First-principles data

InRu₂Y₃ (110) surface in P4/mmm, no. 123, 9.7 Å slab by HSE06 hybrid DFT → calculated band gap 0.0 eV
In₃Rh₂Ir, (010)-oriented film, approximately 13 Å thick, {110} in cubic notation, with thallium replacing the outermost indium by r2SCAN meta-GGA → calculated band gap 0.0 eV
MgCd3Se3Te in P3m1, (11-20) surface, 10.9 Å film by HSE06 hybrid DFT → calculated band gap 2.2 eV
Sn₅ZnMg₂O₈ in Pmm2, no. 25 by GW (G0W0 from r2SCAN) → calculated band gap 1.8 eV
ScMg₄Se₅ (110) surface in I4/mmm, no. 139, 10.8 Å slab by SOGGA → calculated band gap 0.0 eV
HgCsBrICl in P2₁/m, no. 11 by HSE06 hybrid DFT → calculated band gap 3.3 eV
Sn₂NiMg in Cmmm, no. 65 by HSE12s → calculated band gap 0.0 eV
GeTe in R3̄m, no. 166, 2D form, number of layers: 1 by rVV10 → calculated band gap 0.6 eV; vs experiment: bulk GeTe (distorted rock salt, R3m): band gap 0.6 eV
GeSi₅C₂ (112̄0) surface in P3m1, no. 156, 8.4 Å slab by mBEEF (remark: doubtful: the gap is so narrow that the bands may be crossed or inverted) → calculated band gap 0.1 eV
trirutile WNbLiO₆ (100) surface, 9.4 Å slab by optB88-vdW → calculated band gap 2.9 eV
Cd4HgS4Te in Imm2 by HSE06 hybrid DFT → calculated band gap 1.1 eV
AuNb₅ (100) surface in Cmmm, no. 65, 4.6 Å slab by DFT-LDA → calculated band gap 0.0 eV
Pb5S4Se in I4/m, (001) surface, 11.9 Å film by HSE12 → calculated band gap 2.4 eV
AlZnTi₃ (001) surface in Cmcm, no. 63, 7.8 Å slab by HSE12 → calculated band gap 0.0 eV
MgSrSe₂ (112̄0) surface in R3̄m, no. 166, 10.3 Å slab by r2SCAN+SOC → calculated band gap 2.0 eV
Sn₂Sc₆S in P3̄m1, no. 164 by HSE06 hybrid DFT → calculated band gap 0.0 eV
IrKS₂ (112̄0) surface in P3̄m1, no. 164, 7.3 Å slab by r2SCAN meta-GGA → calculated band gap 0.7 eV
Pd₂Ta, (001)-oriented film, ~12 Å thick, outermost Pd replaced by Ni by HSE06 hybrid DFT → calculated band gap 0.0 eV
ZnCa₅O₆ (010) surface in C2/m, no. 12, 14.9 Å slab by HSE06 hybrid DFT → calculated band gap 3.1 eV
Sc₂YGa₂InN₆ in Amm2, no. 38 by DFT (PBEsol) → calculated band gap 0.0 eV
Sn₃K₂Te₅ in C2/m, no. 12 by PBEsol+D3(BJ) → calculated band gap 0.0 eV
BiIn3Te6 in P21/m by r2SCAN+D3(BJ) (remark: doubtful: the gap is so narrow that the bands may be crossed or inverted) → calculated band gap 0.1 eV
SrTeV2O8 in C2/m by SCAN0 → calculated band gap 3.4 eV
SnInPd₂Sr, (100)-oriented film, roughly 9 angstroms thick, using the ordered phase's crystallographic axes, outermost tin atoms replaced by germanium by HSEsol → calculated band gap 0.0 eV
Sn₅GaMg₄ (110) surface in P4/mmm, no. 123, 7.1 Å slab by DFT-LDA → calculated band gap 0.0 eV
Sr3PtAl2InSn2 in Amm2 by DFT (PBEsol) → calculated band gap 0.0 eV
NiTaSi (101̄1) surface in R3̄m, no. 166, 6.6 Å slab by HSE06 hybrid DFT → calculated band gap 0.0 eV
LaFeSn3 in I4mm by vdW-DF2 → calculated band gap 0.0 eV
In₄AuNi₂, (101̄1)-oriented film, roughly 7 angstroms thick, using the ordered phase's crystallographic axes, outermost indium atoms replaced by silver by HSE06 hybrid DFT → calculated band gap 0.0 eV
PdBaGe₃, (100)-oriented film, ~9 Å thick, outermost Pd replaced by Pt by HSE06 hybrid DFT → calculated band gap 0.0 eV
HfTe₅ in Cm, no. 8, 2D form, 2 layers thick by DFT-LDA (remark: doubtful: the gap is so narrow that the bands may be crossed or inverted) → calculated band gap 0.1 eV; vs experiment: bulk HfTe5 (Cmcm): band gap 0.03 eV (single crystal, Arrhenius fit of resistivity)
HgTl, (110) film, about 11 Å thick, with Li for the outermost Hg by HSE03 → calculated band gap 0.0 eV